| crystal | space group | case | observed | theory | remark | result |
|---|---|---|---|---|---|---|
| Cu₄HF₃ | Pm3̄m | - | - | GW (G0W0 from r2SCAN) | - | computed Eg 0.6 eV |
| Cs2RbTl3I6 | C2/m | -3.6% biaxial strain in the (001) plane, other dimensions held | - | GGA-PBEsol | - | energy relative to the unstrained structure 12.00 meV atom⁻¹; avg. in-plane stress (+ = tension) -1.222 GPa |
| SnMoS₄ | I4₁md | - | - | r²SCAN | - | mean atomic volume 22 A^3/atom |
| CsCl-type ZnY | - | - | C44 47.3 GPa (single crystal, single-crystal measurement), Debye temperature 306.8 K (single crystal, from elastic constants, single-crystal elastic constants) | optB88-vdW | - | C44 41.41 GPa; Poisson's ratio (Hill) 0.279; longitudinal sound velocity vl (polycrystalline) 4.330 km s⁻¹; S-wave velocity of the polycrystalline material 2.399 km s⁻¹; Debye characteristic temperature from elastic data 280.7 K |
| Bi-IV | - | -2% uniaxial strain along [010] | - | GGA-PBEsol | doubtful | energy relative to the unstrained structure 1.786 meV atom⁻¹ |
| ZrScRu₇ | Cm | on the lattice of ZrScFe7 | - | r²SCAN | - | DOS near EF (about ±0.2 eV) 1.046 states/eV per atom |
| PbZnSe₂ | R3̄m | at 1.5 GPa | - | r²SCAN | - | mean atomic volume 23 A^3/atom |
| CoNiV₄Se₈ | P1̄ | - | - | GGA-PBEsol | - | mean atomic volume 16 A^3/atom |
| InF₃ | R3̄c | -3% biaxial strain in the (0001) plane, other dimensions held | unstrained InF3 (R-3c): band gap 8.2 eV | PBEsol+D3(BJ) | - | computed minimum vertical band gap 4.184 eV |
| Ti₂FeN | P6₃/mmc | - | - | LDA | doubtful | C44 34.33 GPa; Poisson's ratio (Hill) 0.345; longitudinal sound velocity vl (polycrystalline) 7.417 km s⁻¹; S-wave velocity of the polycrystalline material 3.612 km s⁻¹; Debye characteristic temperature from elastic data 544.5 K |
| Lu₂Mo₂C₃ | C2/m | +1.5% biaxial strain in the (001) plane | - | PET-OMat-S (machine-learned potential) | - | energy relative to the unstrained structure 6.530 meV atom⁻¹; avg. in-plane stress (+ = tension) 4.812 GPa |
| CoPd₃ | Cmmm | - | - | GGA-PBEsol | - | density 11.44 g/cm3; avg. NN distance rNN 2.683 Å; lattice parameter a 5.365 Å; unit-cell parameter b 7.576 Å; lattice parameter c 2.701 Å; average of the 12 shortest interatomic distances from the Pd site 2.687 Å |
| Ga₃Al₃Sb₂PAs₃ | Cm | -1.5% uniaxial strain along [100] | - | SCAN | - | hole eff. mass (directional harmonic avg.) 0.167 m₀ |
| Cd₂Ge₃O₈ | C2/m | -2.4% uniaxial strain along [100] | - | GGA-PBEsol | - | mean atomic volume 11 A^3/atom |
| C₆H₁₁AuCl₂S₃ | P2₁2₁2₁ | - | - | r2SCAN+D3(BJ)-ATM | - | hole eff. mass (directional harmonic avg.) 4.903 m₀ |
| Co2NiAl3 | P4/mmm | - | - | MACE-MPA-0 (machine-learned potential) | - | formation enthalpy -0.6 eV/atom |